DFT results

DFT (PBE) run on AlN in F-43m finished: calculated smallest direct gap = 3.997 eV [experimental value: AlN (F-43m): smallest direct gap = 5.93 eV (film, spectroscopic ellipsometry)]
HSE06@PBE run on Zr3SnO8 in I-42m finished: calculated smallest direct gap = 5.483 eV